DFT results

According to HSE06 hybrid DFT, La4PdZn(101) surface in P4/mcc, #124 (9.3 Å thick film) has a work function φ of 2.8 eV.
According to HSEsol, a (010)-cut slab of AsFrLi2 (approximately 14 Å thick, indexed in the ordered unit cell, with Ag on the outermost Li sites) has a theoretical bandgap of 1.0 eV.
According to SevenNet-0 (machine-learned potential), a neutral Hf vacancy in AlFe2Hf in P4/mmm, #123 (32-atom host supercell, chemical potentials taken from the elemental phases) has a defect formation energy of 3.3 eV.
According to GAM, a neutral Te vacancy in PTeY2 in R-3m, #166 (28-atom host supercell, chemical potentials taken from the elemental phases) (remark: doubtful: it includes the strain energy of another functional's geometry) has a defect formation energy of 2.5 eV.
At the DFT-LDA level, neutral interstitial Ta in MoNbSe8Ta2 in Imm2, #44 (24-atom supercell) (remark: doubtful: the cells may differ in a second way, such as a distortion that only some of them made, so their differences needn't come from the stated change) shows a density of states N(E) averaged over approximately EF ± 0.4 eV of 0.448 states/eV per atom.
In experiments on undoped CaO3Sn (R-3), the band gap is 4.4 eV (powder, optical absorption). According to r2SCAN meta-GGA, Sn-site Ga in ilmenite-type CaO3Sn (dopant: Ga, 12.5%) has a theoretical largest Eg near the Fermi energy of 3.739 eV and a theoretical HOMO-LUMO gap of 0.000 eV.
According to r2SCAN meta-GGA, a neutral B vacancy in Y2Pd6B in Fm-3m (36-atom cell) has a mean outward displacement of first-shell atoms from the defect site of -0.066 angstrom and a largest displacement magnitude among host-lattice atoms of 0.066 angstrom.
According to r2SCAN+D3(BJ), Se-site Sb (site 7 of 7) in GeSSe7Sn3 in P3m1, #156 (1 of 28 replaced) has a lattice constant a of 3.761 angstrom, a unit-cell edge length c of 24.44 angstrom, an average bond length at the dopant site (3 nearest neighbors) of 2.757 angstrom and a volume change per atom of -0.285 %.